DFT results

With HSE06, we obtain for a neutral La-on-Mg antisite defect (LaMg) in Cu1 Ga1 La1 Mg1 (F-43m) (32-atom cell) a density of states within about 0.4 eV of the Fermi energy of 0.379 states/eV per atom.
With revTPSS, we obtain for Ta replacing Zr (TaZr) (site 1 of 2) in Hf1 In1 Zr6 (P-6m2) (5.56% Ta) a density of states within about 0.4 eV of the Fermi energy of 1.020 states/eV per atom.
Calculations on a neutral vacant Au site (VAu) (next to 3 Au and 11 Nb) in Au3 Nb13 (Amm2) (32-atom cell) with r2SCAN yield a density of states within about 0.4 eV of the Fermi energy of 0.876 states/eV per atom.
With mTASK, we obtain for Ta replacing Ni (TaNi) in awaruite (Ni3Fe) (1 in 24) a density of states within about 0.4 eV of the Fermi energy of 0.556 states/eV per atom, a spin polarization around the Fermi energy of -51.72 % and a largest atomic spin magnetic moment of 3.349 Bohr magnetons.
With rVV10, we obtain for S5 Se5 Sn3 Zr2 (Cm) a density of states within about 0.4 eV of the Fermi energy of 0.255 states/eV per atom.
Calculations on a neutral Ge-on-Mn antisite defect (GeMn) in Cu1 Ge2 Mn1 Y1 (I-4m2) (25-atom cell) with PBEsol yield a density of states within about 0.4 eV of the Fermi energy of 0.498 states/eV per atom, a spin polarization around the Fermi energy of -23.44 %, a net spin magnetic moment per cell of 10.88 Bohr magnetons and a largest atomic spin magnetic moment of 2.621 Bohr magnetons.
Calculations on Au4Si (C2221) with vdW-DF-C09 yield a density of states within about 0.4 eV of the Fermi energy of 0.149 states/eV per atom.
With rev-vdW-DF2, we obtain for Mn substituting for Ru (13-fold site) in NbRu3Si2 (P4/mmm) (1 in 12) a density of states within about 0.4 eV of the Fermi energy of 0.569 states/eV per atom.
With HSE06, we obtain for epsilon-Fe5Al8 a density of states within about 0.4 eV of the Fermi energy of 0.304 states/eV per atom, a spin polarization around the Fermi energy of -17.15 % and a largest atomic spin magnetic moment of 2.717 Bohr magnetons.
With HSE12s, we obtain for In6 Zr1 (Fm-3m) a density of states within about 0.4 eV of the Fermi energy of 0.481 states/eV per atom.
With r²SCAN+SOC, we obtain for a neutral Au-on-V antisite in V6IrAu (Pm-3) (32-atom cell) a density of states within about 0.4 eV of the Fermi energy of 0.973 states/eV per atom.
Calculations on La2 N2 Ni1 (Fmmm) with rSCAN yield a density of states within about 0.4 eV of the Fermi energy of 0.403 states/eV per atom.
Calculations on a neutral native Sn interstitial (Sn_i) in La1 Mg1 Sn1 (P31m) (27-atom cell) with optB88-vdW yield a density of states within about 0.4 eV of the Fermi energy of 0.544 states/eV per atom.
When Cu1 Fe1 Sb1 (P4/nmm) is measured, the ordered moment is 1.5 μB (for Fe, neutron powder diffraction). With HSE12, we obtain for Cu1 Fe1 Sb1 (R-3m) a density of states within about 0.4 eV of the Fermi energy of 0.293 states/eV per atom, a spin polarization around the Fermi energy of -16.42 % and a largest atomic spin magnetic moment of 3.078 Bohr magnetons.
With BEEF-vdW, we obtain for Fe7 Ga3 (P-1) a density of states within about 0.4 eV of the Fermi energy of 0.668 states/eV per atom, a spin polarization around the Fermi energy of -40.84 % and a largest atomic spin magnetic moment of 2.332 Bohr magnetons.
With LAK, we obtain for W2Ru5Ir (I4/mmm) a density of states within about 0.4 eV of the Fermi energy of 0.734 states/eV per atom.